Computed values

With r²SCAN, we obtain for AlSr2SbO6 (No. 166) a volume of 11.9 Å³/atom.
Calculations on Fr2SeBr6 (Fm-3m) with r2SCAN+rVV10 yield a volume of 35.0 Å³/atom.
With r²SCAN, we obtain for CeCs2O3 (No. 36) a volume of 24.1 Å³/atom.
With r²SCAN, we obtain for CuCs2F6 (No. 139) a volume of 19.8 Å³/atom. Experimentally, CuCs2F6 (Fm-3m) has a volume of 19.41 Å³/atom (diffraction).
With r2SCAN+U+rVV10, we obtain for VTi3O6 (No. 5) a volume of 10.8 Å³/atom.
Calculations on MnBeN2 (No. 122) with r²SCAN yield a volume of 9.1 Å³/atom.
Calculations on KMnCrSe2 (Cccm) with r²SCAN yield a volume of 23.8 Å³/atom.
Calculations on BiOI (No. 166) with r2SCAN+rVV10 yield a volume of 25.4 Å³/atom. In experiments on BiOI (P4/nmm), the volume is 24.34 Å³/atom (295 K, diffraction).
With r2SCANh, we obtain for Hf2Ba3GeO9 (No. 166) a volume of 14.0 Å³/atom.
Calculations on Ba4CdZnP4 (I222) with r2SCAN+rVV10 yield a volume of 29.3 Å³/atom.
Calculations on N2O4Cl2 (No. 14) with r2SCAN+D4 yield a volume of 17.9 Å³/atom.
With r2SCAN+U+rVV10, we obtain for FeSr3O5 (No. 71) a volume of 14.1 Å³/atom.
With r²SCAN, we obtain for VMoMn (I4mm) a volume of 14.2 Å³/atom.
With r2SCAN+U, we obtain for Ni19Li8O27 (No. 160) a volume of 8.8 Å³/atom.
With r²SCAN, we obtain for ZnNa2S2 (No. 115) a volume of 19.4 Å³/atom.
With rev-vdW-DF2, we obtain for BrCl3O (No. 4) a volume of 26.4 Å³/atom.
Calculations on stannite CuZn2GaSe4 (I-42m) with r2SCANh yield a volume of 22.2 Å³/atom.
With PBE, we obtain for AlAuBa2Ge2 (No. 44) a volume of 28.9 Å³/atom.
With r2SCAN+rVV10, we obtain for CuCs2Br2Cl2 (No. 139) a volume of 31.4 Å³/atom.
Calculations on U3CaO10 (No. 2) with r²SCAN yield a volume of 15.8 Å³/atom.
Calculations on CsClF2 (No. 72) with r²SCAN yield a volume of 23.2 Å³/atom.
With PBE, we obtain for CuB3S4 (P21/m) a volume of 14.9 Å³/atom.
Calculations on Ni2La3O7-2222 (No. 63) with r²SCAN yield a volume of 12.6 Å³/atom. In the lab, it shows a volume of 12.56 Å³/atom (diffraction).
Calculations on FeBa2TlO5 (No. 123) with r2SCAN+U yield a volume of 15.5 Å³/atom.
Calculations on Au7CaSi2 (No. 65) with r²SCAN yield a volume of 18.2 Å³/atom.
Calculations on Cs3AuCl2 (P4/mmm) with r²SCAN yield a volume of 36.7 Å³/atom.
Calculations on BiTl5O4 (No. 1) with r²SCAN yield a volume of 25.1 Å³/atom.
With r2SCAN+U, we obtain for ReMnRbCl7 (No. 156) a volume of 27.1 Å³/atom.
Calculations on RhCrF6 (No. 148) with PBE yield a volume of 12.3 Å³/atom.
With r2SCAN+U, we obtain for MnCaTeO6 (No. 149) a volume of 12.4 Å³/atom.
Calculations on Si(BO3)Cl (P-3) with r2SCAN+rVV10 yield a volume of 17.0 Å³/atom.
With r²SCAN, we obtain for Rb3Ag3F13 (C2/m) a volume of 17.6 Å³/atom.